- SnHfMoS$_6$ (space group No. 156): r2SCAN+rVV10 a 3.526 Å, c 17.58 Å, volumetric mass density 5.134 g/cm3, nearest-neighbor distance averaged over all atoms 2.508 Å, minimum first-shell coordination distance d$_{min}$ of Hf 2.519 Å, first-shell Hf bond distance (max.) 2.519 Å
- C12H12S4 (space group P21/c), at 1 GPa: r2SCAN+D3(BJ) lowest Γ-point phonon frequency excluding acoustic modes (imaginary reported as negative) 23.56 cm^-1
- Al$_5$PAs$_3$Sb (space group No. 44), ordered Imm2 structure with 40% unlike-atom pairs: PBEsol+D3(BJ) energy relative to the Imm2 ordering with 20% unlike pairs -0.954 meV per atom
- Mg$_2$AgAuO$_4$ (space group No. 65): GGA-PBEsol enthalpy of formation -1.36 eV atom⁻¹
- MgCd3S3Se (space group Pmmm), +0.75% biaxial strain in the (100) plane: GGA-PBEsol density of states within about 0.2 eV of the Fermi energy 0.078 states/eV per atom, energy relative to the unstrained structure 0.816 meV per atom, mean biaxial stress (tension positive) 1.020 GPa
- ordered Ta$_{0.5}$Nb$_{0.5}$Mo (space group No. 47), (010)-plane biaxial strain: -3%, cell clamped out of plane: HSE density of states within about 0.2 eV of the Fermi energy 0.532 states/eV per atom, ⟨v$_F$⟩ 7.974 10⁵ m/s, energy relative to the unstrained structure 49.75 meV per atom, mean biaxial stress (tension positive) -17.73 GPa
- Ti$_3$Ga$_4$ (space group No. 71): GGA-PBEsol atomic volume 15.4 Å³ per atom
- Cr$_4$SnS$_8$ (space group No. 216), moments aligned in the same direction: HSE calculated bandgap 0.00 eV
- La2AgPb (space group Fm-3m): optB86b-vdW density of states within about 0.2 eV of the Fermi energy 1.055 states/eV per atom, ⟨v$_F$⟩ 2.321 10⁵ m/s, Hill-averaged shear modulus G$_H$ 14.90 GPa, VRH Young's modulus 40.99 GPa, C11 65.44 GPa, C12 49.50 GPa
- Tl$_2$CuMnCl$_6$ (space group No. 12), 120-degree spiral spin configuration: GGA-PBEsol density of states within about 0.4 eV of the Fermi energy 0.170 states/eV per atom, maximum spin magnetic moment on a single atom 3.722 μ_B
- SrMg$_2$As$_2$O$_8$ (space group No. 148): GGA-PBEsol effective mass of electrons 0.41 m_0
- Ga5N3Sb2 (space group R3m): PET-OMAD-S (machine-learned potential) lowest Γ-point phonon frequency excluding acoustic modes (imaginary reported as negative) -31.51 cm^-1
- Co$_2$HfZr$_2$S$_8$ (space group No. 12), same cell size and shape as Mn$_2$HfZr$_2$S$_8$: DFT-LDA density of states within about 0.4 eV of the Fermi energy 0.680 states/eV per atom, spin polarization near E$_F$ -16.13 %, maximum spin magnetic moment on a single atom 0.558 μ_B
- MnFeCo$_4$Ga$_2$ (space group No. 123): r²SCAN magnetic moment 1.24 μ_B/atom
- NiBi$_2$O$_6$ (space group No. 136), FM ordering: HSE magnetic moment 0.22 μ_B/atom
- C$_3$H$_5$NS$_2$ (space group No. 2), P = 3 GPa: MACE-MPA-0+D3(BJ) (machine-learned potential) atomic volume 9.9 Å³ per atom [experimental value: C3H5NS2 (P-1) at ambient pressure: volume 11.34 Å³/atom (120 K, diffraction)]
- Rb2TlBr3 (space group Immm), on the lattice of K2TlBr3: PET-OMat-S (machine-learned potential) bulk modulus B 20 GPa
- Pd$_2$In (space group No. 12): HISS density of states within about 0.2 eV of the Fermi energy 0.224 states/eV per atom
- baddeleyite-type HfO$_2$, biaxially strained by -0.75% in the (001) plane: mBJ (remark: doubtful) hole effective mass m$_h$* harmonically averaged over directions 2.646 m_0
- SrPbGe2O6 (space group Fm-3m): WC polycrystalline longitudinal sound velocity 6.630 km s⁻¹, polycrystalline transverse sound velocity 3.934 km s⁻¹, θ$_D$^el 579.0 K
- Fe2PtNiSi4 (space group Amm2): r²SCAN volumetric mass density 8.125 g/cm3, nearest-neighbor distance averaged over all atoms 2.366 Å, a 3.213 Å, unit cell dimension b 6.218 Å, c 9.777 Å, mean bond length between the Fe site and its 11 nearest neighbours 2.594 Å
- Pb$_2$ZnSnTe$_4$ (space group No. 123): GGA-PBEsol enthalpy of formation -0.23 eV atom⁻¹
- ordered Mg$_{0.5}$Hg$_{0.5}$Se (space group No. 15): GGA-PBEsol volumetric mass density 6.566 g/cm3, nearest-neighbor distance averaged over all atoms 2.530 Å, a 6.968 Å, unit cell dimension b 4.229 Å, c 13.22 Å, lattice angle β of the conventional cell 96.12 °
- MnP-type WP (space group No. 62), uniaxial strain ∥ [010]: -0.75%: PET-OMAD-S (machine-learned potential) atomic volume 14.2 Å³ per atom [experimental value: unstrained WP (Pnma): volume 14.39 Å³/atom (diffraction)]
- MgScCuZn (space group No. 215): r²SCAN volumetric mass density 4.835 g/cm3, nearest-neighbor distance averaged over all atoms 2.777 Å, a 6.481 Å
- Co$_5$Ni$_3$ (space group No. 65), uniaxial strain ∥ [100]: +0.75%: PET-OMat-S (machine-learned potential) atomic volume 10.8 Å³ per atom
- BaYPt$_4$ (space group No. 216): r²SCAN density of states within about 0.2 eV of the Fermi energy 0.678 states/eV per atom, Hill-averaged shear modulus G$_H$ 47.99 GPa, VRH Young's modulus 129.6 GPa, C11 197.5 GPa, C12 117.0 GPa, C44 53.95 GPa
- ZnCdMnNbO6 (space group P1), spins ferromagnetic: r²SCAN maximum spin magnetic moment on a single atom 3.387 μ_B
- Fe$_2$CoNi$_5$ (space group No. 47), +2.4% [001] uniaxial strain, lateral dimensions fixed: MEAM (force field) energy relative to the unstrained structure 5.529 meV per atom, stress along the uniaxial loading direction (positive for tension) 6.430 GPa
- Co$_5$Al$_7$ (space group No. 38): HSE12 magnetic moment 0.54 μ_B/atom
- CaSnBi$_2$O$_8$ (space group No. 71): r²SCAN atomic volume 13.9 Å³ per atom
- KAt (space group No. 225): PET-MAD-S 1.6 (machine-learned potential) enthalpy of formation -1.58 eV atom⁻¹